Computed values

AsCd₂Cl in P3m1, No. 156 by PBEsol+D3(BJ) (remark: doubtful: it relaxed to a cell whose proportions differ from the given one's by over 8%) => formation energy -0.26 eV atom⁻¹
zinc-blende CrP by PBE => formation energy 0.05 eV atom⁻¹ [experimental value: CrP (Pnma): formation enthalpy -106.7 kJ/mol (298 K)]
Ga₂LuO₆Y in P4/mmm, No. 123 by PBE => formation energy -2.35 eV atom⁻¹
Ta5MoC6 in C2/m by optB88-vdW => formation energy -0.61 eV atom⁻¹
Ge2BiInS5 in P3m1 by rVV10 => formation energy -0.47 eV atom⁻¹
HfO₄Sn in P2₁/m, No. 11, ordering with P21/m symmetry, 60% of pairs unlike by LDA => formation energy -2.94 eV atom⁻¹
Gd₂Ni₄Si₅ in Cmcm, No. 63 by PBE+U => formation energy -0.63 eV atom⁻¹
AlMn₈Nb₃ in P3m1, No. 156 by PBE => formation energy -0.18 eV atom⁻¹
Cu₃Ni in Cmmm, No. 65 by PW91 (remark: doubtful: it includes the strain energy of another functional's geometry) => formation energy 0.02 eV atom⁻¹
HfNb₂O₈Zr in P4̄m2, No. 115 by SevenNet-l3i5 (machine-learned potential) => formation energy -2.82 eV atom⁻¹
S₅Se₃Ta₂W₂ in Cm, No. 8 by r²SCAN (remark: doubtful: it includes the strain energy of another functional's geometry) => formation energy -0.92 eV atom⁻¹
Ho₄MnS₇ in Cm, No. 8 by PBE => formation energy -2.08 eV atom⁻¹
BaC₂MgO₆ in R3̄c, No. 167 by MACE-MPA-0 (machine-learned potential) => formation energy -2.33 eV atom⁻¹ [experimental value: formation enthalpy -2351 kJ/mol (298.15 K, temperature dependence of the solubility product)]
Al₁₀NbTi in P312, No. 149 by PET-OMat-S (machine-learned potential) => formation energy -0.21 eV atom⁻¹
Al6N5Sb in Cm by MACE-MPA-0 (machine-learned potential) => formation energy -1.03 eV atom⁻¹
AlCNb₂ MAX phase in P6₃/mmc, No. 194 by r2SCAN+rVV10 (remark: doubtful: it includes the strain energy of another functional's geometry) => formation energy -0.63 eV atom⁻¹
Mg2HgZnO4 in P4mm by PBEsol => formation energy -1.67 eV atom⁻¹
ZrTi3Si4 in Pm by LDA (remark: doubtful: it includes the strain energy of another functional's geometry) => formation energy -0.87 eV atom⁻¹
Al₃AsSb₂ in P3m1, No. 156 by PBE => formation energy -0.26 eV atom⁻¹
SSn, 2D form by PBEsol => formation energy -0.41 eV atom⁻¹
CaF2-type Al₂Pt by PBE => formation energy -0.86 eV atom⁻¹ [experimental value: formation enthalpy -252 kJ/mol (quoted from the de Boer and Pretorius compilations)]
CdHgMgS₃ in P3m1, No. 156 by PET-MAD-S 1.6 (machine-learned potential) => formation energy -0.90 eV atom⁻¹
O₂Zr in Pnma, No. 62 by SevenNet-0 (machine-learned potential) => formation energy -3.22 eV atom⁻¹ [experimental value: O2Zr (monoclinic, P21/c): formation enthalpy -1094.3 kJ/mol (298 K)]
N₄Nb₂TaZr in R3̄m, No. 166 by PET-OMAD-S (machine-learned potential) => formation energy -1.36 eV atom⁻¹